Rb2TlInO4 (space group I-4) by DD-r²SCANH with spin-orbit coupling -> calculated band gap 3.3 eV
orthorhombic Er(OH)Se (space group Pnnm) by r²SCAN+rVV10 -> density 7.00 g/cm³, energy above competing phases -8 meV/atom
tetragonal MgZnS2 (magnesium zinc sulfide) (space group I-42d), (101) facet by r2SCAN -> surface energy 0.8 J/m2
triclinic PtF3 (platinum fluoride) (space group P-1) by r²SCAN+rVV10 -> formation energy -1.3 eV/atom
tetragonal BaYCu2O5 (barium yttrium copper oxide) (space group P4/mmm), (112) facet by r2SCAN -> surface energy 1.0 J/m2
hexagonal Mg2BeO3 (magnesium beryllium oxide) (space group P6_1) by r2SCAN -> formation energy -2.8 eV/atom
trigonal LiYTeS (space group P3m1) by HSE06 -> calculated least direct gap 2.45 eV, calculated band gap with spin-orbit coupling 1.36 eV
rhombohedral Ni3MnFeGaO8 (space group R3m) by r²SCAN+U -> volume 10 Å³/atom
triclinic Fe2Re4O16(O2)·12H2O (space group P-1) by r²SCAN+rVV10 -> formation energy -1.3 eV/atom
AgScIr2O6 (space group C2/m) by r2SCAN -> volume 12 Å³/atom
trigonal MgNb2N4 (magnesium niobium nitride) (space group P3) by r2SCAN -> formation energy -1.1 eV/atom
orthorhombic BaTcSiO5 (space group Pnnm) by HSE06 -> calculated band gap 3.0 eV
hexagonal TiB2 by r2SCAN -> shear modulus 268 GPa, Young's modulus 599 GPa [experiment: shear modulus 263 GPa (isotropic average), Young's modulus 570 GPa (ceramic, 298 K)]
trigonal Sn4As2Se (space group P-3m1) by r²SCAN+rVV10 -> density 6.64 g/cm³, energy above competing phases 47 meV/atom, cohesive energy 3.39 eV/atom, states at Fermi level 0.42 per eV per atom
rhombohedral BiFeO3 (bismuth iron oxide) (space group R-3) by HSE06 -> calculated band gap 4.1 eV
orthorhombic Y-Pt-In compound YPtIn (space group Pnma), (110) facet by r2SCAN -> surface energy 1.2 J/m2
monoclinic Ag5GeVO7 (space group P2_1) by r2SCAN -> calculated least direct gap 1.16 eV
TaW2N5 (space group Pbca) by r2SCAN -> formation energy -0.8 eV/atom
LiMgSc5V2N8 (space group P3m1), double counting: fixed, bands: r2scan, kelvin: 600 by r²SCAN+DMFT at 600 K with a fixed double counting, paramagnetic -> largest instantaneous local moment along one axis by DMFT 1.96 μB
tetragonal Fe-Co-Al compound FeCoAl2 (space group P4/mmm) by r2SCAN -> volume 12 Å³/atom
orthorhombic ScTeI (space group Pmmn), (013) facet by r²SCAN+rVV10 -> surface energy 0.2 J/m2
Fe2TiSi (space group Cmcm) by HSE06 -> calculated band gap 1.5 eV [experiment: Fe2TiSi (full Heusler L2_1, Fm-3m): band gap 0.4 eV (film, 300 K, optical absorption)]
rhombohedral Pb3In4O12 (lead indium oxide) (space group R3) by HSE06 -> calculated band gap 1.2 eV
tetragonal Sc4ZrN2 (scandium zirconium nitride) (space group I4/mmm) by r2SCAN -> largest atomic moment 0.43 μB, magnetisation 0.00 T, size of the spin polarisation at Fermi level 0.00 %, lead of parallel spins over the best other order -20 meV per magnetic atom
Y2ScH6 (space group I4/mmm) by r2SCAN -> magnetic moment 0.0 μB/atom
SrCoSc2S6 (space group Cm) by r2SCAN -> formation energy -1.7 eV/atom
orthorhombic Ca-Nb-Ga compound CaNb6Ga (space group Cmcm) by r2SCAN -> formation energy -0.1 eV/atom
MnTcO3 (space group R3c), double counting: following, bands: pbesol, kelvin: 600 by PBEsol+DMFT at 600 K, paramagnetic -> paramagnet's gap by DMFT 1.3 eV, paramagnet's largest lasting local moment along one axis by DMFT 4.81 μB, largest instantaneous local moment along one axis by DMFT 4.83 μB
triclinic AgTiNbO5 (silver titanium niobium oxide) (space group P-1) by r2SCAN -> density 5.11 g/cm³, energy above competing phases 41 meV/atom, cohesive energy 6.04 eV/atom
tetragonal NbMn6Al6Si8 (niobium manganese aluminum silicide) (space group I4/mmm) by r2SCAN -> calculated band gap 0.0 eV
cubic ZnO (zinc oxide) (space group F-43m) by r2SCAN -> volume 12 Å³/atom [experiment: ZnO (P63mc): volume 11.80 Å³/atom (diffraction)]
Nb7Ge (space group Cmcm) by r2SCAN -> density 8.38 g/cm³, energy above competing phases 63 meV/atom, cohesive energy 6.24 eV/atom, states at Fermi level 0.85 per eV per atom